Simulation summary

Task: estimate the DFT (PBE) result for tetragonal Fe$_{5}$Co$_{2}$MnNi$_{2}$ [P4/mmm] (P = 6 GPa).
Answer: volume 11.1 Å³ per atom

Q: What does GW (G0W0 from PBE) give for wurtzite zinc(II) oxide (uniaxial strain ∥ [1$\bar{1}$00]: +2%)?
A: The theoretical smallest direct gap is 1.991 eV.
Experimentally, unstrained ZnO (P63mc) has a band gap of 3.2 eV (300 K).

Task: estimate the LAK result for monoclinic Nb$_{3}$WSi$_{2}$ [C2].
Answer: volume 16.4 Å³ per atom

Task: estimate the r2SCAN meta-GGA result for tetragonal MnCoPt$_{3}$Ni$_{3}$ [P$\bar{4}$m2] (under biaxial strain of -2.25% in the (001) plane, other dimensions fixed).
Answer: net moment 0.19 μB per atom

Q: What does DFT (PBE) give for tetragonal PdNi$_{2}$Si$_{3}$ [P4mm] (uniaxial strain ∥ [100]: +2%)?
A: The density of states within about 0.4 eV of the Fermi level is 0.275 states/eV per atom.

Task: estimate the DFT (PBE) result for monoclinic ZrSiC$_{2}$ [Pm] (remark: doubtful: the gap is so narrow that the bands may be inverted).
Answer: mean electron mass 1.08 electron masses

Q: What does DFT (PBEsol) give for rhombohedral InGaZnO$_{4}$ (IGZO) [R3m] (uniaxial strain ∥ [0001]: -3%)?
A: The lattice constant a is 3.353 Å, the lattice constant c is 25.02 Å, the density is 6.421 g/cm³, the mean distance to the nearest neighbour is 1.970 Å, the shortest distance from In to its first shell of neighbours is 2.184 Å and the longest distance from In to its first shell of neighbours is 2.196 Å.
Experimentally, InGaZnO4 (amorphous) has a density of 5.9 g/cm³ (film, X-ray reflectivity).

Task: estimate the EAM (force field) result for cubic MoCo$_{2}$ [Fd$\bar{3}$m] ((001) plane strained biaxially by -2.4%).
Answer: energy relative to the unstrained cell 11.42 meV/atom and mean in-plane stress, positive in tension -6.011 GPa

Q: What does PBE+D3(BJ) give for 1T-titanium diselenide (remark: without LO-TO splitting)?
A: The top optical phonon is 311 cm⁻¹.

Q: What does PBEsol+D3(BJ) give for AlN [F-43m] (+1.5% uniaxial strain along [111])?
A: The energy relative to the unstrained cell is 2.968 meV/atom and the uniaxial stress, positive in tension is 6.137 GPa.

Q: What does MACE-MPA-0 (machine-learned potential) give for hexagonal GeSi$_{2}$C$_{3}$ [P6$_{3}$mc]?
A: The volume is 11.1 Å³ per atom.

Q: What does PBE+D3(BJ) give for trigonal TiPt$_{2}$Se$_{6}$ [P$\bar{3}$m1] ((0001) plane strained biaxially by -1.2%)?
A: The strain normal to the (0001) plane is 1.355 %.

Task: estimate the r²SCAN+D3(BJ)-ATM result for NaLaZr2O6 [Imm2].
Answer: volume 13.4 Å³ per atom

Task: estimate the DFT (PBE) result for hexagonal CaCdGeSe$_{3}$ [P$\bar{6}$].
Answer: density 4.711 g/cm³, mean distance to the nearest neighbour 2.707 Å, lattice constant a 7.037 Å, lattice constant c 3.797 Å and mean distance from the Cd site to its 6 nearest neighbours 2.877 Å

Task: estimate the DFT (PBE) result for fluorite-type cobalt disilicide (remark: without LO-TO splitting).
Answer: top optical phonon 337 cm⁻¹

Task: estimate the DFT (PBEsol) result for rock-salt ScN [Fm-3m] (+3% biaxial strain in the (111) plane) (remark: without LO-TO splitting).
Answer: top optical phonon 263 cm⁻¹
As measured, ScN (Fm-3m) has a highest zone-centre phonon of 340.7 cm⁻¹ (film, spectroscopic ellipsometry).